According to PBEsol, cubic perovskite FeCaO3 (remark: without LO-TO splitting) has a highest phonon wavenumber at q = 0 (without LO–TO splitting) of 627 cm-1.

At the r2SCAN level, tetragonal ordered Hf0.5Zr0.5O2 (I-4m2) (remark: without LO-TO splitting) shows a highest phonon wavenumber at q = 0 (without LO–TO splitting) of 645 cm-1.

According to PBEsol, orthorhombic ordered ScP0.25As0.75 (Cmmm) (-3% uniaxial deformation along [010]) (remark: without LO-TO splitting) has a highest phonon wavenumber at q = 0 (without LO–TO splitting) of 348 cm-1.

According to PET-OMat-S (machine-learned potential), trigonal IrNaSe2 (P-3m1) (remark: without LO-TO splitting) has a highest phonon wavenumber at q = 0 (without LO–TO splitting) of 217 cm-1.

At the SevenNet-0 (machine-learned potential) level, hcp Al (P63/mmc) (+1.6% uniaxial deformation along [0001]) (remark: without LO-TO splitting) shows a highest phonon wavenumber at q = 0 (without LO–TO splitting) of 220 cm-1.

At the PET-OMAD-S (machine-learned potential) level, trigonal HgZnSeTe (P3m1) (remark: without LO-TO splitting) shows a highest phonon wavenumber at q = 0 (without LO–TO splitting) of 212 cm-1.

At the MACE-MPA-0 (machine-learned potential) level, tetragonal Zn2Au2La (I4/mmm) (remark: without LO-TO splitting) shows a highest phonon wavenumber at q = 0 (without LO–TO splitting) of 142 cm-1.

At the PBEsol level, hexagonal Mn2Ge (P63/mmc) (biaxial ε∥ = -1%, (0001) plane) (remark: without LO-TO splitting) shows a highest phonon wavenumber at q = 0 (without LO–TO splitting) of 321 cm-1.

According to rVV10, triclinic SbI3Br2Cl6 (P-1) (at 6 GPa) (remark: without LO-TO splitting) has a highest phonon wavenumber at q = 0 (without LO–TO splitting) of 346 cm-1.

At the r2SCAN level, D022 VAl3 (I4/mmm) (+1.6% uniaxial strain along [100]) (remark: without LO-TO splitting) shows a highest phonon wavenumber at q = 0 (without LO–TO splitting) of 393 cm-1.

At the HSE06 level, tetragonal SnZn3S4 (P4/mmm) (remark: without LO-TO splitting) shows a highest phonon wavenumber at q = 0 (without LO–TO splitting) of 303 cm-1.

According to HISS, cubic V3As (Pm-3n) (at the lattice parameters of V3P) (remark: without LO-TO splitting) has a highest phonon wavenumber at q = 0 (without LO–TO splitting) of 354 cm-1.

According to PBEsol, trigonal CuPd2Mg6 (P-3m1) (remark: without LO-TO splitting) has a highest phonon wavenumber at q = 0 (without LO–TO splitting) of 313 cm-1.

According to PBEsol, CuAu-ordered GaAlAs2 (P-4m2) (at 8 GPa) (remark: without LO-TO splitting) has a highest phonon wavenumber at q = 0 (without LO–TO splitting) of 405 cm-1.

According to PBEsol, orthorhombic ordered Sn0.375Si0.125Ge0.5 (Pmm2) (at 3 GPa) (remark: without LO-TO splitting) has a highest phonon wavenumber at q = 0 (without LO–TO splitting) of 360 cm-1.

At the PET-OMAD-S+D3(BJ) (machine-learned potential) level, MgCdHg2Se4 (I-42m) (-0.8% uniaxial strain along [100]) (remark: without LO-TO splitting) shows a highest phonon wavenumber at q = 0 (without LO–TO splitting) of 290 cm-1.

At the PBEsol level, tetragonal Zn2MgS3 (I-4m2) (at 3 GPa) (remark: without LO-TO splitting) shows a highest phonon wavenumber at q = 0 (without LO–TO splitting) of 406 cm-1.

At the r2SCAN level, orthorhombic Sn5Mg (Cmmm) (remark: without LO-TO splitting) shows a highest phonon wavenumber at q = 0 (without LO–TO splitting) of 146 cm-1.

At the MACE-MPA-0 (machine-learned potential) level, monoclinic Pb5ZnSe6 (C2/m) (remark: without LO-TO splitting) shows a highest phonon wavenumber at q = 0 (without LO–TO splitting) of 150 cm-1.

According to PET-OMat-S (machine-learned potential), tetragonal AuNi5 (P4/mmm) (remark: without LO-TO splitting) has a highest phonon wavenumber at q = 0 (without LO–TO splitting) of 268 cm-1.

According to PET-MAD-S 1.6 (machine-learned potential), tetragonal RuWVTa (P4mm) (under uniaxial strain of -4.5% in the [110] direction, other dimensions fixed) (remark: without LO-TO splitting) has a highest phonon wavenumber at q = 0 (without LO–TO splitting) of 298 cm-1.

At the HSE06 level, cubic NiMnTaTi (F-43m) (biaxial ε∥ = -1%, (001) plane) (remark: without LO-TO splitting) shows a highest phonon wavenumber at q = 0 (without LO–TO splitting) of 271 cm-1.

According to PET-MAD-S 1.6 (machine-learned potential), rhombohedral Au2PdBa (R-3m) (remark: without LO-TO splitting) has a highest phonon wavenumber at q = 0 (without LO–TO splitting) of 164 cm-1.

At the PBEsol level, tetragonal ordered IrGa0.75Al0.25 (P4/mmm) (remark: without LO-TO splitting) shows a highest phonon wavenumber at q = 0 (without LO–TO splitting) of 384 cm-1.

At the PET-OMAD-S (machine-learned potential) level, cubic CaBa2SeO6 (Fm-3m) (remark: without LO-TO splitting) shows a highest phonon wavenumber at q = 0 (without LO–TO splitting) of 703 cm-1.

At the PBEsol level, TiV2Sb (Ama2) (remark: without LO-TO splitting) shows a highest phonon wavenumber at q = 0 (without LO–TO splitting) of 272 cm-1.

At the r2SCAN level, tetragonal HgCuAgGeSe4 (I-4) (biaxial ε∥ = +1%, (100) plane) (remark: without LO-TO splitting) shows a highest phonon wavenumber at q = 0 (without LO–TO splitting) of 258 cm-1.

At the HSE06 level, InGaAl2P2Sb2 (P2) (-1.2% biaxial strain in the (001) plane) (remark: without LO-TO splitting) shows a highest phonon wavenumber at q = 0 (without LO–TO splitting) of 390 cm-1.

At the r2SCAN level, tetragonal In4CuNi (P4/mmm) (at 6 GPa) (remark: without LO-TO splitting) shows a highest phonon wavenumber at q = 0 (without LO–TO splitting) of 219 cm-1.

At the MACE-MPA-0 (machine-learned potential) level, tetragonal Mg4CsSb3 (P4/mmm) (remark: without LO-TO splitting) shows a highest phonon wavenumber at q = 0 (without LO–TO splitting) of 247 cm-1.

As measured, unstrained NbLiO3 (R-3) has a highest zone-centre phonon of 738 cm⁻¹ (powder, Raman scattering). According to PET-OMat-S (machine-learned potential), ilmenite NbLiO3 (+1.5% shear, axes [1-100] and [11-20]) (remark: without LO-TO splitting) has a highest phonon wavenumber at q = 0 (without LO–TO splitting) of 752 cm-1.

According to PET-OMAD-S (machine-learned potential), tetragonal ScCaSb (I4/mmm) (remark: without LO-TO splitting) has a highest phonon wavenumber at q = 0 (without LO–TO splitting) of 224 cm-1.